Simulation summary

r2SCAN meta-GGA run on CrSnS₂ (space group R3̄m) (remark: not the ground state) finished: computed energy gap = 0.0 eV
DSH run on LiNaZnS₂ (space group C2/c) finished: computed energy gap = 5.1 eV; vs observed: LiNaZnS2 (alloy, P-3m1): band gap 3.41 eV (UV-Vis transmission)
HSE06 hybrid DFT run on Ga3Al2BP6 (space group P3m1), on the lattice of Ga3Al2BAs6 finished: computed energy gap = 1.2 eV
DSH run on Ga₂AlP₂As (space group P3m1), +2.4% biaxial strain parallel to (0001) finished: computed energy gap = 1.9 eV
HISS run on RbKNaP (space group P6₃mc) finished: computed energy gap = 1.2 eV
GW (G0W0 from HSE06) run on monoclinic ZrO₂, uniaxially strained by -3.6% along [010], zero transverse strain finished: computed energy gap = 6.1 eV; vs observed: unstrained ZrO2 (P21/c): band gap 5.5 eV
optB88-vdW run on Sc2Pd2PBiO2 (space group P4mm) finished: computed energy gap = 0.0 eV
DFT (PBEsol) run on Cd₂Zn₃Se₃Te₂ (space group R3m), +0.5% biaxial strain parallel to (112̄0) finished: computed energy gap = 0.0 eV